| compound | space group | case | expt. | method | theoretical Eg [eV] |
|---|---|---|---|---|---|
| trigonal LuYLa₂O₆ | P3m1, No. 156 | at 1.5 GPa | - | HSE06@PBE | 5.59 |
| W2MoS3Se3 | - | sheet | - | vdW-DF | 1.44 |
| CdZn3O4 | Cm | - | CdZn3O4 (alloy, P63mc): band gap = 2.46 eV (film, near-band-edge luminescence) | HSE06@PBE | 1.94 |
| KNaH4N2 | Pm | - | - | LDA | 1.91 |